| Compound | Symmetry | Case | Theory | Remark | Result | experiment |
|---|---|---|---|---|---|---|
| MgAuZn2(100) surface | I4/mmm, No. 139 | 8.1-Å-thick slab | DFT (PBEsol) | - | work function 4.10 eV | - |
| HfPd3 | R-3m | - | r2SCAN+D3(BJ) | - | volume 15.5 Å³/atom | HfPd3 (P63/mmc): volume = 15.57 Å³/atom (diffraction) |
| MgCdHgS3 | - | (010) film, about 8 Å thick ({100} on the underlying tetragonal axes) | DFT (r2SCAN) | - | electron affinity 4.21 eV | - |
| In4Ga3P6As | Cm, No. 8 | neutral gallium antisite on the indium site (site 4 of 4), vs. pure elements, 42 atoms/cell | AM05 | doubtful: it includes the strain energy of another functional's geometry | formation energy -0.44 eV | - |
| Mg2YCu2Ge2 | R-3m | In substituting for Ge, 1 in 8 | DFT (PBEsol) | - | substitution energy 0.92 eV | - |
| Co5Cu(11-20) surface | P-6m2, No. 187 | 6.2-Å-thick slab | HISS | doubtful: the run may have ended in a false, metastable or unconverged electronic or spin state | density of states within about 0.2 eV of the Fermi level 0.237 states/eV per atom; spin polarisation near the Fermi level -16.68 %; largest spin moment on one atom 2.253 μB | - |
| barium thioaluminate | I422, No. 97 | - | r2SCAN+D4 | doubtful | hole mass (harmonic mean over directions) 1.797 m_e | - |
| Sr7CaSb2As2 | C2, No. 5 | pair arrangement: intermediate | HSE12 | - | density of states within about 0.4 eV of the Fermi level 0.384 states/eV per atom | - |
| MgRuNiGa | F-43m, No. 216 | neutral nickel antisite on the gallium site, supercell of 32 atoms | DFT (r2SCAN) | - | mean outward shift of the defect site's first shell of neighbours -0.024 Å; largest shift of a host atom 0.035 Å | - |
| Hf4CN | Cmmm | (010) surface, 15.1 Å film | DFT (PBEsol) | - | surface energy 2.33 J/m2 | - |
| NbGa11Se18 | P1, No. 1 | - | WC | doubtful | calculated widest gap near the Fermi level 0.664 eV | - |
| ordered In0.625Al0.375As | Cm, No. 8 | germanium on the aluminum site (site 2 of 3), 1 of 6 replaced | r2SCAN+rVV10 | doubtful: it includes the strain energy of another functional's geometry | substitution energy 1.85 eV | - |
| Au2GaTe3(010) surface | Cc, No. 9 | 19.7-Å-thick slab | DFT (r2SCAN) | - | work function 5.12 eV | - |
| Ca2TaIr4Si3 | P-4m2, No. 115 | neutral vacant silicon site (4-fold site), vs. pure elements, 30 atoms/cell | SevenNet-l3i5 (machine-learned potential) | - | formation energy 2.98 eV | - |
| Fe2Si3 | P-3m1, No. 164 | neutral silicon antisite on the iron site, Si-rich case, periodic cell with 30 atoms | hybrid DFT (HSE06) | doubtful: it includes the strain energy of another functional's geometry | formation energy -0.27 eV | - |
| In2Al5P3As4 | R3m, No. 160 | antimony on the arsenic site (site 3 of 4), 1 of 12 replaced | DFT (PBEsol) | doubtful: it relaxed to a cell whose proportions differ from the given one's by over 8% | calculated widest gap near the Fermi level 1.128 eV; calculated gap between filled and empty levels 1.128 eV | - |